Calculated properties

crystal, space group, system, method, remark, electron-phonon resistivity at 300 K [μΩ-cm], lab value
TiMo₃, Fm-3m, -, GGA-PBEsol, -, 7, -
LiCu₆In, P-6m2, -, GGA-PBEsol, -, 5, -
NbVN, P31m, -, r²SCAN, -, 40, -
YRh, P6₃/mmc, -, r²SCAN, -, 21, -
Ag₅Sn, R32, cell parameters taken from Pd₅Sn, GGA-PBEsol, -, 6, -
Ag₂Al, P-62m, -, GGA-PBEsol, -, 7, Ag2Al (P63/mmc): resistivity = 29.7 μΩ cm (298 K)
HfTiSi, Ima2, -, GGA-PBEsol, -, 27, -
Zr₆AuP₂, P-62m, -, r²SCAN, -, 65, -
ZrAlB4, Pmma, 2 + 2 superlattice, r²SCAN, -, 16, -
MoP₂ (molybdenum diphosphide), Cmc2₁, shear strain of +2.25% between the [001] and [010] directions, GGA-PBEsol, doubtful, 41, "unstrained MoP2 (orthorhombic Cmc21): resistivity = 25.78 μΩ cm (single crystal, 300 K, four-probe resistivity)"
SrAgCuGe2, I-4m2, -, r²SCAN, -, 13, -
BaPdSi₃, I4mm, -, GGA-PBEsol, -, 21, -
Ru₄Al₃Ge, Pmmm, -, GGA-PBEsol, -, 8, -
MgYCu2Ga2, P-3m1, -, GGA-PBEsol, -, 19, -
CoCuAl₂, P4/mmm, -, r²SCAN, -, 13, -
ScAlIn, F-43m, -, r²SCAN, -, 31, -
Sc₂ZnPd, Fm-3m, -, r²SCAN, -, 23, -
Cu3Au-type PdAu₃, -, -, GGA-PBEsol, -, 2, -
MoRu₇, P-6m2, -, GGA-PBEsol, -, 12, -
AgPtCu₄, F-43m, -, r²SCAN, -, 10, -
V5Mo3, Pmm2, -, r²SCAN, -, 15, -
Sc₃HfN₄, Cmmm, -, GGA-PBEsol, -, 10, -
TiV₅Al₂C₄, P3m1, -, r²SCAN, -, 25, -
CoSi₂ (cobalt disilicide), Cmce, -, r²SCAN, -, 9, "CoSi2 (Fm-3m): resistivity = 15 μΩ cm (single crystal, 298 K, high residual resistivity from defects)"
Ga4N3As, P3m1, "+3% biaxial strain in the (10-10) plane, other dimensions held", GGA-PBEsol, -, 40, -
LaPdSi, P-6m2, -, GGA-PBEsol, -, 57, -
HfZn₃Ga₃, R-3m, -, r²SCAN, -, 21, -
beta-Ti3Au, Pm-3n, -, GGA-PBEsol, -, 35, -
ScAl₂Si, I4/mmm, -, GGA-PBEsol, -, 10, -
TiMoRu₃Co₃, P-4m2, -, r²SCAN, -, 20, -
SrSi, Pnma, -, GGA-PBEsol, -, 38, -
La₂AgAl₇, P4mm, -, r²SCAN, -, 44, -